| crystal | symmetry | functional | result | experiment |
|---|---|---|---|---|
| TlSe-type TlInSe2 | - | vdW-DF-cx | G_iso 16.2 GPa; isotropic modulus of elasticity E 41.4 GPa; orientation-averaged Poisson's ratio 0.278; C11 48.5 GPa; C12 18.4 GPa; C13 18.3 GPa | C11 = 42.11 GPa (single crystal, ultrasonic pulse-echo overlap), C12 = 12.59 GPa (single crystal, ultrasonic pulse-echo overlap), C13 = 8.93 GPa (single crystal, ultrasonic pulse-echo overlap) |
| NaB15 | Imma | r2SCAN0 | cell volume per atom 7.8 A^3/atom | volume = 7.92 Å³/atom (diffraction) |
| c-In2O3 | - | r2SCANh | C33 264 GPa; C44 68.2 GPa; C66 68.2 GPa | - |
| ReO3-type ScF3 | - | MS2 | unit-cell edge length a 4.034 angstrom | a = 4.016 Å (single crystal, 300 K, synchrotron X-ray diffraction) |
| 2H-WSe2 | - | r2SCAN+D4 | computed VBM–CBM gap 1.17 eV | band gap = 1.2 eV (indirect) |
| zinc-blende CdSe | F-43m | r2SCAN0 | K0 54 GPa | CdSe (P63mc): bulk modulus = 53 GPa |
| orthorhombic CaSnO3 | - | LDA | G_iso 85.8 GPa; isotropic modulus of elasticity E 220 GPa; orientation-averaged Poisson's ratio 0.285; C11 312 GPa; C12 108 GPa; C13 129 GPa | shear modulus = 89.3 GPa (powder, ultrasonic interferometry) |
| pyrochlore La2Hf2O7 | Fd-3m | r²SCAN | top Γ-point phonon frequency ν_max with the long-range dipole-dipole (LO-TO) correction 756 cm⁻¹ | - |
| S3 Ti1 | P21/m | BEEF-vdW | cell volume per atom 20.1 A^3/atom | volume = 18.12 Å³/atom (293 K, diffraction) |
| AlB2-type MnB2 | P6/mmm | r2SCAN+rVV10 | longitudinal velocity of sound 8.87 km/s; transverse speed of sound 5.59 km/s; T_Debye 910 K | Debye temperature = 632 K (calorimetric, low-temperature specific heat) |
| Ca1 Mn2 O4 | Pbcm | vdW-DF-cx | longitudinal velocity of sound 6.71 km/s; transverse speed of sound 3.89 km/s; T_Debye 579 K | - |
| GaNb4S8 | F-43m | optB88-vdW | enthalpy of formation -1.13 eV/atom | - |